First-principles data

According to Vashishta (force field), 4H-silicon carbide (P6_3mc, #186) (biaxially strained by -4.5% in the (0001) plane) has a volume of 9.7 Å³/atom. In experiments on unstrained SiC (R3m), the volume is 10.33 Å³/atom (diffraction). According to r²SCAN, SbBN2 (P-6m2, #187) has a density of states within about 0.4 eV of the Fermi level of 0.196 states/eV per atom. According to HSE06, a sheet of W2S3Se (biaxial strain ε∥ = +2%) has a calculated smallest direct gap of 1.979 eV. According to PBEsol, AgYSTe (Pmm2, #25) (biaxially strained by -2% in the (001) plane) has an energy relative to the unstrained cell of 6.343 meV/atom and a mean in-plane stress, positive in tension of -1.988 GPa. At the PBE level, KScHf2O6 (P4/mmm) shows a calculated smallest direct gap of 2.121 eV. At the rev-vdW-DF2 level, Ga3InS4 (P3m1, #156) (biaxially strained by -1% in the (0001) plane) shows a hole mass (harmonic mean over directions) of 0.381 m_e, an energy relative to the unstrained cell of 1.996 meV/atom and a mean in-plane stress, positive in tension of -1.249 GPa. At the MACE-MPA-0 (machine-learned potential) level, AlCoBi2O6 (R3, #146) shows a bulk modulus of 92 GPa. According to LDA, SiGe (Pmma, #51) (biaxially strained by +2% in the (010) plane) has a lowest optical phonon at the zone centre (negative if imaginary) of 105.5 cm⁻¹.